Computed values

| crystal | symmetry | case | method | atomic volume [A^3/atom] | measured |
|---|---|---|---|---|---|
| CuAlBr4 | I-4 | - | LDA+U | 26 | CuAlBr4 (P-42c): volume 29.04 Å³/atom (293 K, diffraction) |
| half-Heusler lithium zinc nitride | - | -1% uniaxial deformation along [111] | SCAN | 10 | unstrained LiZnN (F-43m): volume 9.67 Å³/atom (diffraction) |
| CoPt2Ni | #10 | - | EAM (force field) | 13 | - |
| Ga5AlP2Sb4 | #156 | - | DFT-PBEsol | 26 | - |